First-principles data

[r2SCAN+rVV10] TaCuF8 in P-1: theoretical density = 5.01 g/cm³, decomposition energy (negative if stable) = 18 meV/atom, energy of cohesion = 4.71 eV per atom
[r²SCAN] KBa3Ir2NbO12 in R3m: spin-spiral stabilization energy relative to the most stable collinear configuration = 2.3 meV per magnetic atom, spin-spiral rotation angle per unit length = 232 ° per nm, spin-spiral wavelength λ = 16 angstrom, angular deviation δθ from collinearity for the nearest twisted spin pair in the magnetic spiral = 66 degrees
[r2SCAN+rVV10] GeSbAsSe5 in C2: theoretical density = 5.02 g/cm³, decomposition energy (negative if stable) = 22 meV/atom, energy of cohesion = 3.15 eV per atom
[r2SCAN+U] Fe4MnCaO8 in F-43m: theoretical density = 4.53 g/cm³, decomposition energy (negative if stable) = 54 meV/atom
[r²SCAN] LiMnPt2 in P4/mmm: largest site-resolved magnetic moment = 4.03 μ_B, volume magnetization μ0M = 0.00 T, magnitude of the spin polarisation of the Fermi-level density of states = 0.00 %, energy by which FM order is favored over the best competing order = -34.2 meV per magnetic atom
[r2SCAN+rVV10] Ga2InLaO6 in Ibca: formation enthalpy = -2.50 eV per atom
[r²SCAN] NaFeCuAsTe in P3m1: noncollinear stabilization energy relative to the most stable collinear configuration = 23.9 meV per magnetic atom, non-collinear energy gain ΔE at fixed cell and atomic positions = 33.2 meV per magnetic atom, energy lowering from the most stable planar or collinear to a non-coplanar spin structure = 0.0 meV per magnetic atom, energy gain of the lowest magnetic state found (collinear or noncollinear) over the trial's own order = 23.9 meV per magnetic atom, ∠(Si, Sj) for the closest spins that are neither parallel nor antiparallel = 120 degrees, net magnetization per magnetic atom after relaxation of the spin directions = 0.00 μ_B
[r2SCAN+U] Fe4O5 in Cmcm: theoretical density = 5.57 g/cm³, decomposition energy (negative if stable) = 61 meV/atom
[HSE] double perovskite AgKCs2F6: computed band gap = 3.09 eV
[r²SCAN] Mn6Fe in R-3: formation enthalpy = 0.07 eV per atom
[r²SCAN] Fe9Mn6CrTi6Zr2 in R-3m, (11-20) face: surface energy γ = 2.28 J/m²
[r²SCAN] Nb2Sr3CS4 in Cmmm: net magnetization = 0.00 μ_B/atom
[r2SCAN+U] ReMo3O12 in P31m: formation enthalpy = -1.85 eV per atom
[r²SCAN] Sc7N in Cmc21 (remark: the magnetic order is undecided): largest site-resolved magnetic moment = 0.53 μ_B, volume magnetization μ0M = 0.36 T, magnitude of the spin polarisation of the Fermi-level density of states = 12 %, energy by which FM order is favored over the best competing order = 3 meV per magnetic atom
[r²SCAN] NiCa2N2 in I4/mmm, (110) face: E_vac − E_VBM = 3.77 eV
[HSE] ScMn2SrAsO3 in I4mm: computed smallest direct band-gap energy Eg,dir = 3.20 eV
[r2SCAN+rVV10] SnSb in P-3m1: average volume per atom = 33.2 Å³/atom [experiment: SnSb (Fm-3m): volume = 28.79 Å³/atom (diffraction)]
[r2SCAN+rVV10] Au5SbS4 in P1: average volume per atom = 22.6 Å³/atom
[r²SCAN] Fe4MnNb2Zr in R3m, (10-10) face: surface energy γ = 2.47 J/m²
[the RPA on formation and cohesion (on r2SCAN's orbitals)] Ti2CO in R-3m (remark: from hcp Ti): E_f (RPA) = -1.87 eV per atom
[r2SCAN+rVV10] Bi2Zn2Mn3In4Te8 in C2: spin-spiral stabilization energy relative to the most stable collinear configuration = 0.8 meV per magnetic atom, spin-spiral wavelength λ = 26 angstrom, angular deviation δθ from collinearity for the nearest twisted spin pair in the magnetic spiral = 62 degrees, spin-spiral rotation angle per unit length = 140 ° per nm
[r²SCAN] Mn8Mo9Nb3C4 in R32: formation enthalpy = -0.07 eV per atom
[r²SCAN] Al2GaCo in Cm: theoretical density = 5.30 g/cm³, decomposition energy (negative if stable) = 8 meV/atom, energy of cohesion = 4.01 eV per atom
[r²SCAN] TcNiSi2 in P4/nmm: average volume per atom = 12.0 Å³/atom
[r²SCAN] Mn2CsSbBr2 in P222: average volume per atom = 32.2 Å³/atom
[r²SCAN] TiRuO4 in P21/c: formation enthalpy = -2.21 eV per atom
[r²SCAN] YCr in P4/nmm: average volume per atom = 24.1 Å³/atom
[r²SCAN] InZnGeN3 in P61: net magnetization = 0.00 μ_B/atom
[r²SCAN] Ca2LuS3 in P-3m1: theoretical density = 4.51 g/cm³, decomposition energy (negative if stable) = 7 meV/atom, energy of cohesion = 5.21 eV per atom, DOS at EF = 0.20 per eV per atom
[r²SCAN] Cu3Ir18Ta19 in P4/mmm: theoretical density = 18.91 g/cm³, decomposition energy (negative if stable) = 25 meV/atom, energy of cohesion = 7.85 eV per atom, DOS at EF = 0.67 per eV per atom
[r2SCAN+rVV10] HfCoS3 in C2/m: average volume per atom = 20.6 Å³/atom
[r2SCAN+rVV10] TiC2O6 in P63/mmc: formation enthalpy = -1.84 eV per atom